Calculated properties

SevenNet-0 (machine-learned potential) gives CoRhAl6 (space group R3m) a bulk modulus B of 93 GPa.
PET-MAD-S 1.6 (machine-learned potential) gives ZnCd4Se2Te3 (space group Cm) a bulk modulus B of 42 GPa.
GGA-PBEsol gives YScTe (space group P4/nmm) a bulk modulus B of 75 GPa.
GGA-PBEsol predicts that Ba2ScBiO6 (space group Fm-3m) has a bulk modulus B of 135 GPa.
SevenNet-l3i5+D3(BJ) (machine-learned potential) predicts that TlTaO4 (space group P2/c) has a bulk modulus B of 144 GPa.
AM05 gives AgSbTe2 (space group R-3m) a bulk modulus B of 63 GPa. Experimentally, AgSbTe2 (rocksalt (B1), disordered Ag/Sb, Fm-3m) has a bulk modulus of 45 GPa (powder, 300 K, high-pressure X-ray diffraction).
PET-OMat-S (machine-learned potential) gives Pd5Al (space group Cmmm) a bulk modulus B of 163 GPa.
GGA-PBEsol gives Cr2B3 (space group Cmcm) a bulk modulus B of 316 GPa.
MACE-MPA-0+D3(BJ) (machine-learned potential) gives CdV2O6 (space group Amm2) a bulk modulus B of 53 GPa.
MACE-MPA-0 (machine-learned potential) predicts that Mn5CoPd3Pt (space group P4mm) has a bulk modulus B of 158 GPa.
r²SCAN gives Ni5Al4Ge (space group P4/mmm) a bulk modulus B of 174 GPa.
PET-OMat-S (machine-learned potential) gives Zr8Fe2InGa5 (space group I4/mmm) (remark: doubtful: it relaxed to a cell whose proportions differ from the given one's by over 8%) a bulk modulus B of 102 GPa.
PET-MAD-S 1.6 (machine-learned potential) predicts that Cd5ZnS2Te4 (space group P3m1) has a bulk modulus B of 44 GPa.
r²SCAN gives IrPt (space group I41/amd) a bulk modulus B of 325 GPa. When Ir0.5Pt0.5 (fcc solid solution, Fm-3m) is measured, the bulk modulus is 321 GPa (300 K, synchrotron XRD in diamond anvil cell).
PET-OMat-S (machine-learned potential) predicts that AlB2-type TiB2 (space group P6/mmm) has a bulk modulus B of 248 GPa. As measured, it has a bulk modulus of 244 GPa.
GGA-PBEsol predicts that KLaHf2O6 (space group P4/mmm) (in the KLaTi2O6 lattice) has a bulk modulus B of 317 GPa.
MACE-MPA-0 (machine-learned potential) gives TaCu2Al5 (space group I4/mmm) a bulk modulus B of 143 GPa.
SevenNet-0 (machine-learned potential) predicts that InB2Al2P5 (space group C2221) has a bulk modulus B of 100 GPa.
GGA-PBEsol gives Ag6CdIn (space group P4/mmm) a bulk modulus B of 107 GPa.
GGA-PBEsol predicts that CaCu (space group Pm-3m) (on the lattice of CaZn) has a bulk modulus B of 28 GPa.
GGA-PBEsol predicts that LiRu3C (space group Pm-3m) (in the LiFe3C lattice) has a bulk modulus B of 496 GPa.
PET-OMat-S (machine-learned potential) predicts that Ti2FeCu9 (space group P4/mmm) has a bulk modulus B of 137 GPa.
GGA-PBEsol predicts that Li3AsS3Te (space group R3m) has a bulk modulus B of 9 GPa.
PBEsol0 predicts that NaIn4I5 (space group R-3m) has a bulk modulus B of 17 GPa.
HSE predicts that IrMn (space group P4/mmm) has a bulk modulus B of 179 GPa.
PET-MAD-S 1.6 (machine-learned potential) gives BaSrAgAs (space group F-43m) a bulk modulus B of 37 GPa.
PET-OMAD-S (machine-learned potential) predicts that CaCu6Si2 (space group P4/mmm) has a bulk modulus B of 112 GPa.
GGA-PBEsol predicts that CaPt3Si2 (space group P6/mmm) has a bulk modulus B of 167 GPa.
MACE-MPA-0 (machine-learned potential) gives Zr8CoNiGa2 (space group P422) a bulk modulus B of 107 GPa.
GGA-PBEsol gives SrNiSn2Ge (space group I4mm) a bulk modulus B of 71 GPa.
GGA-PBEsol predicts that Pt2TeSe6 (space group P-31m) (remark: doubtful: differences from other cells or methods may come from unequal k-meshes, smearings or other settings) has a bulk modulus B of 58 GPa.
r²SCAN gives rock-salt InN a bulk modulus B of 186 GPa. Experiment gives InN (Fm-3m) a bulk modulus of 170 GPa.